- trigonal In6N5P (space group P3m1, No. 156), +0.8% biaxial strain in the (0001) plane: GFN1-xTB (tight binding) volume 19.0 Å³ per atom
- trigonal HfZr2S6 (space group P-3m1, No. 164): MACE-MPA-0 (machine-learned potential) volume 18.4 Å³ per atom
- tetragonal AuAg2 (space group I4/mmm, No. 139): PBE volume 17.9 Å³ per atom
- cubic ordered Sn0.375Si0.625 (space group P-43m, No. 215): PBEsol volume 25.0 Å³ per atom
- rock salt VC: PBE volume 9.0 Å³ per atom; vs experimental value: volume = 9.14 Å³/atom (diffraction)
- Ag2In (space group P63/mmc): PBEsol volume 18.8 Å³ per atom
- Hf2Au (space group I4/mmm), -1.5% uniaxial strain along [100]: PBEsol volume 19.8 Å³ per atom; vs experimental value: unstrained Hf2Au (I4/mmm): volume = 20.19 Å³/atom (diffraction)
- InGaAsSb (space group Pmm2): PBE volume 30.1 Å³ per atom
- orthorhombic Ti2HfCN2 (space group Imm2, No. 44), +1% uniaxial strain along [100]: PET-MAD-S 1.6 (machine-learned potential) volume 10.6 Å³ per atom
- orthorhombic CdSn4SSe4 (space group Imm2, No. 44): PBE volume 27.8 Å³ per atom
- L12 Ni3Ge, at 4 GPa: PBEsol volume 10.8 Å³ per atom
- rhombohedral In4Ga3PAs6 (space group R3m, No. 160): r2SCAN volume 25.6 Å³ per atom
- trigonal Hf5NbN6 (space group P-3m1, No. 164), -0.5% biaxial strain in the (0001) plane: PET-OMAD-S (machine-learned potential) volume 11.2 Å³ per atom
- HfZrGe2O8 (space group I-4), -1% biaxial strain in the (001) plane: r2SCAN volume 10.3 Å³ per atom
- SnPb3Br8 (space group P-6m2): LDA volume 35.5 Å³ per atom
- tetragonal Ca3Cu2O4Cl2 (space group I4/mmm, No. 139), +1% biaxial strain in the (001) plane: PBE volume 15.1 Å³ per atom